Simulation summary

1. vacancy-ordered double perovskite TiCs2Cl6, -0.8% biaxial strain parallel to (001): PET-OMAD-S (machine-learned potential) V/N 29.1 Å3/atom; vs experiment: unstrained TiCs2Cl6 (Fm-3m): volume = 29.64 Å³/atom (diffraction)